Simulation summary

Compound, Symmetry, Case, Theory, Remark, Result, experimental value
PdV2SrS8, "P-3, #147", -, r²SCAN+D3(BJ), without LO-TO splitting, highest zone-center phonon frequency 535 cm-1, -
BeSr2As2, "Cmc21, #36", fixed Sr2BeP2 cell, HSE12s, -, density of states within about 0.2 eV of the Fermi level 0.039 states/eV per atom, -
NbTa2VC4, "Pmmm, #47", -, SG4, -, formation energy -0.60 eV/atom, -
OsThH6, "R-3m, #166", -, PBEsol+SOC, -, elastic constant C33 151.8 GPa; elastic constant C44 53.81 GPa; Poisson's ratio (Hill average) 0.256; longitudinal speed of sound in a polycrystal 4.275 km/s; transverse speed of sound in a polycrystal 2.449 km/s; elastic Debye temperature 399.9 K, -
Cu2MgS2, "R-3m, #166", fixed MgCu2Se2 cell, DFT-HSE06, -, mean distance to the nearest neighbour 2.467 Å; mean distance from the S site to its 7 nearest neighbours 2.627 Å, -
L12 zirconium trialuminide, -, -, DFT-PBEsol, -, formation energy -0.49 eV/atom, "ZrAl3 (D023 tetragonal (tI16), I4/mmm): formation enthalpy = -0.5348 eV/atom (298 K, solution calorimetry in liquid Al)"
SnCu5, "C2/m, #12", -, DFT-r2SCAN, -, volume 13.1 Å³/atom, -
molybdenum monoarsenide (MoAs), "P-6m2, #187", uniaxial strain ε = -1% along [0001], DFT-PBEsol, -, resistivity from phonons at 300 K (in the basal plane) 14.74 μΩ cm; resistivity from phonons at 300 K (along c) 10.86 μΩ cm; electron-phonon coupling constant λ 0.253; electrons' mean free path at 300 K 9.499 nm, -
N2S3O, "Cc, #9", under 8 GPa, rVV10, -, lowest optical phonon at the zone centre (negative if imaginary) 84.24 cm⁻¹, -
In3BP3As, "R3m, #160", -, r²SCAN+D3(BJ)-ATM, -, density of states within about 0.2 eV of the Fermi level 0.040 states/eV per atom, -
TiTa4N5, "P-6m2, #187", -, SevenNet-l3i5 (machine-learned potential), without LO-TO splitting, highest zone-center phonon frequency 659 cm-1, -
NiAs-type AlP, P63/mmc, -, PET-OMat-S (machine-learned potential), -, lowest optical phonon at the zone centre (negative if imaginary) 165.1 cm⁻¹, -
SnGa2Al2As2Se, "C2, #5", -, DFT-HSE06, -, highest zone-centre vibration of the computed cell 355.4 cm⁻¹; energy of mixing from Ga4SnAs2Se and Al4SnAs2Se in the I-42m structure -0.976 meV/atom, -
SrBaCl4, "R-3m, #166", -, DFT-r2SCAN, doubtful, mean electron effective mass 0.92 m_e, -
TiMoPtNi, Pmmm, on the lattice of VMoPtNi, SCAN, -, density of states within about 0.2 eV of the Fermi level 0.600 states/eV per atom; mean Fermi velocity 4.434 10⁵ m/s; largest spin moment on one atom 0.003 μB, -
SnGaLa2, "Amm2, #38", -, DFT-HSE06, -, density of states within about 0.2 eV of the Fermi level 0.791 states/eV per atom; mean Fermi velocity 2.950 10⁵ m/s, -
Cr2Ba3S6, "I4/mmm, #139", -, optPBE-vdW, -, formation energy -1.62 eV/atom, -
Sc6O, "P-31m, #162", under 2 GPa, DFT-PBEsol, -, density of states within about 0.2 eV of the Fermi level 1.440 states/eV per atom, -
InCuSiS4, "I-4, #82", under biaxial strain of +0.5% in the (001) plane, DFT-r2SCAN, -, lowest optical phonon at the zone centre (negative if imaginary) 84.21 cm⁻¹; mean electronic relative permittivity 6.224; long-wavelength refractive index (mean over directions) 2.495, -
Ag3Pt, "Pm-3m, #221", -, DFT-HSE06, -, lowest optical phonon at the zone centre (negative if imaginary) 111.0 cm⁻¹, -
scandium orthoniobate (ScNbO4), "Pnc2, #30", -, Hartree-Fock, -, lowest optical phonon at the zone centre (negative if imaginary) 183.9 cm⁻¹, -
IrCo5Sc2B4, "Cmmm, #65", -, DFT-HSE06, -, bulk modulus 247 GPa, -
InGa4P4Sb, R3m, -, DFT-PBEsol, -, shear modulus (Hill average) 39.24 GPa; Young's modulus (Hill average) 99.33 GPa; elastic constant C11 127.9 GPa; elastic constant C12 45.17 GPa; elastic constant C13 35.78 GPa; elastic constant C33 147.2 GPa, -
Bi2Sr2O2S3, "C2/m, #12", -, MACE-MPA-0+D3(BJ) (machine-learned potential), -, bulk modulus 48 GPa, -
CdPdAu6, I4/mmm, at 6 GPa, DFT (LDA), -, volume 16.1 Å³/atom, -
MoSiC2, "P3m1, #156", -, DFT-r2SCAN, -, lattice constant a 3.107 Å; lattice constant c 10.99 Å; density 5.354 g/cm³; mean distance to the nearest neighbour 1.918 Å, -
AuRu2Y3, "P4/mmm, #123", -, vdW-DF3-opt1, -, volume 20.2 Å³/atom, -
Al4GaN5, "Immm, #71", -, DFT-PBEsol, -, static dielectric constant 22.1, -
PtVSi, "P63/mmc, #194", -, DFT-HSE06, -, volume 14.3 Å³/atom, -
H2Pb2Se2BrCl, "Cm, #8", -, DFT (LDA), -, mean electron effective mass 0.68 m_e, -
B19 VPt, Pmma, -0.8% uniaxial strain along [010], MEAM (force field), -, lowest optical phonon at the zone centre (negative if imaginary) 89.74 cm⁻¹, -
BaSiClF5, "I4mm, #107", -, DFT-r2SCAN, doubtful: the cell and its end members may not have kept one structure, energy of mixing from BaSiF6 and BaSiCl6 in the Fm-3m structure -16.72 meV/atom, -